Calculated properties

According to r²SCAN, A15 AlMo3 [Pm-3n] has a shear modulus of 130 GPa and a modulus of elasticity in tension of 330 GPa.
According to r²SCAN, Ti5CN4 [R-3m] has a shear modulus of 205 GPa and a modulus of elasticity in tension of 497 GPa. As measured, Ti5CN4 (alloy, Fm-3m) has a Young's modulus of 451 GPa (298 K, sound velocity).
At the r²SCAN level, Mg2ZnO3 [Immm] shows a shear modulus of 111 GPa and a modulus of elasticity in tension of 274 GPa.
According to r²SCAN, GaTa4C3 [P63/mmc] has a shear modulus of 158 GPa and a modulus of elasticity in tension of 393 GPa.
According to r²SCAN, Ga3Co4V [I4/mmm] has a shear modulus of 90 GPa and a modulus of elasticity in tension of 232 GPa.
According to r²SCAN, CaBa2O3 [P-3m1] has a shear modulus of 42 GPa and a modulus of elasticity in tension of 108 GPa.